DFT results

SevenNet-0 (machine-learned potential) gives NiPd<sub>2</sub>In<sub>3</sub> [#164] (same cell size and shape as Pd<sub>2</sub>PtIn<sub>3</sub>) (remark: without LO-TO splitting) an ω<sub>max</sub>(Γ) of 124 cm-1.
r2SCAN gives VNi<sub>2</sub>Ag [#123] (remark: without LO-TO splitting) an ω<sub>max</sub>(Γ) of 290 cm-1.
PBEsol gives A15 Mo<sub>3</sub>Si [#223] (remark: without LO-TO splitting) an ω<sub>max</sub>(Γ) of 339 cm-1.
When unstrained BiVO4 (I41/amd) is measured, the highest zone-centre phonon is 858 cm⁻¹ (Raman). PBEsol gives tetragonal zircon BiVO4 [I41/amd] (+0.8% uniaxial strain along [100]) (remark: without LO-TO splitting) an ω<sub>max</sub>(Γ) of 859 cm-1.
BLYP predicts that GaAlB<sub>2</sub>P<sub>4</sub> [#6] (ε<sub>biax</sub> = -2.4% in the (100) plane) (remark: without LO-TO splitting) has an ω<sub>max</sub>(Γ) of 715 cm-1.
r²SCAN+D3(BJ) predicts that Rb2HfFBr5 [I4mm] (remark: without LO-TO splitting) has an ω<sub>max</sub>(Γ) of 564 cm-1.
r²SCAN+D3(BJ) gives BBr3 [P63/m] (at 1 GPa) (remark: without LO-TO splitting) an ω<sub>max</sub>(Γ) of 796 cm-1.
Measurements on Si0.5Ge0.5 (diamond-type random alloy, Fd-3m) find a highest zone-centre phonon of 490 cm⁻¹ (film, 300 K, Raman scattering). HSE06 gives zinc-blende SiGe (remark: without LO-TO splitting) an ω<sub>max</sub>(Γ) of 422 cm-1.
BEEF-vdW gives Ir<sub>2</sub>GaAl [#123] (remark: without LO-TO splitting) an ω<sub>max</sub>(Γ) of 357 cm-1.
PBEsol gives GaAl4N2As3 [R3m] (-0.75% biaxial strain in the (0001) plane) (remark: without LO-TO splitting) an ω<sub>max</sub>(Γ) of 676 cm-1.
SevenNet-l3i5 (machine-learned potential) gives InAl<sub>4</sub>P<sub>3</sub>As<sub>2</sub> [#44] (ε<sub>biax</sub> = -3.6% in the (001) plane) (remark: without LO-TO splitting) an ω<sub>max</sub>(Γ) of 440 cm-1.
SevenNet-l3i5 (machine-learned potential) predicts that SnSe2O6 [P21/c] (+2.4% biaxial strain in the (100) plane, other dimensions held) (remark: without LO-TO splitting) has an ω<sub>max</sub>(Γ) of 823 cm-1.
SevenNet-l3i5 (machine-learned potential) predicts that NaAgCdSnO<sub>4</sub> [#82] (remark: without LO-TO splitting) has an ω<sub>max</sub>(Γ) of 585 cm-1.
HSE06+D3(BJ) gives SOI<sub>2</sub> [#11] (same cell size and shape as SOBr<sub>2</sub>) (remark: without LO-TO splitting) an ω<sub>max</sub>(Γ) of 1204 cm-1.
Stillinger-Weber (force field) predicts that Cd<sub>4</sub>Hg<sub>2</sub>S<sub>3</sub>TeSe<sub>2</sub> [#8] (ε<sub>biax</sub> = -2.4% in the (001) plane) (remark: without LO-TO splitting) has an ω<sub>max</sub>(Γ) of 359 cm-1.
PBEsol gives NiGeN2 [P63/mmc] (remark: without LO-TO splitting) an ω<sub>max</sub>(Γ) of 691 cm-1.
r²SCAN+rVV10 predicts that PtSnSeS<sub>2</sub> [#12] (ε<sub>biax</sub> = -0.75% in the (010) plane) (remark: without LO-TO splitting) has an ω<sub>max</sub>(Γ) of 381 cm-1.
rVV10 predicts that SO3 [P21/c] (+3% biaxial strain in the (010) plane, other dimensions held) (remark: without LO-TO splitting) has an ω<sub>max</sub>(Γ) of 1426 cm-1.
PBEsol gives NaAlSnTeSe3 [P1] (at 6 GPa) (remark: without LO-TO splitting) an ω<sub>max</sub>(Γ) of 398 cm-1.
MACE-MPA-0 (machine-learned potential) predicts that HfZnGa<sub>2</sub> [#123] (remark: without LO-TO splitting) has an ω<sub>max</sub>(Γ) of 191 cm-1.
MEAM (force field) predicts that NiAl<sub>3</sub> [#12] (uniaxial [100] strain of +2%) (remark: without LO-TO splitting) has an ω<sub>max</sub>(Γ) of 403 cm-1.
HISS gives Zr2ZnIn [Pmmm] (remark: without LO-TO splitting) an ω<sub>max</sub>(Γ) of 216 cm-1.
r2SCAN predicts that CsRb<sub>3</sub>Tl<sub>2</sub>In<sub>2</sub>Te<sub>4</sub> [#6] (remark: without LO-TO splitting) has an ω<sub>max</sub>(Γ) of 126 cm-1.
HSE06 gives Sr<sub>3</sub>PbSe<sub>4</sub> [#47] (remark: without LO-TO splitting) an ω<sub>max</sub>(Γ) of 157 cm-1.
MACE-MPA-0 (machine-learned potential) gives Ca<sub>3</sub>PtO<sub>4</sub> [#139] (remark: without LO-TO splitting) an ω<sub>max</sub>(Γ) of 653 cm-1.
PBEsol predicts that V<sub>3</sub>W<sub>5</sub> [#229] (ε<sub>biax</sub> = -0.75% in the (110) plane) (remark: without LO-TO splitting) has an ω<sub>max</sub>(Γ) of 311 cm-1.
r2SCAN gives YNiAuZn [#160] (remark: without LO-TO splitting) an ω<sub>max</sub>(Γ) of 218 cm-1.
r2SCAN gives Au<sub>2</sub>MgSiS<sub>4</sub> [#31] (remark: without LO-TO splitting) an ω<sub>max</sub>(Γ) of 523 cm-1.
LDA predicts that HfIr2Zn [P4/mmm] (remark: without LO-TO splitting) has an ω<sub>max</sub>(Γ) of 225 cm-1.
HISS gives AlZn<sub>3</sub> [#221] (same cell size and shape as AlPd<sub>3</sub>) (remark: without LO-TO splitting) an ω<sub>max</sub>(Γ) of 262 cm-1.
HSE06+D3(BJ) gives ZrNI [P4/nmm] (remark: without LO-TO splitting) an ω<sub>max</sub>(Γ) of 697 cm-1.
PBEsol gives Mg<sub>3</sub>ZnSi<sub>2</sub>O<sub>8</sub> [#8] ([001] axis strained by +3%, remaining dimensions unchanged) (remark: without LO-TO splitting) an ω<sub>max</sub>(Γ) of 812 cm-1.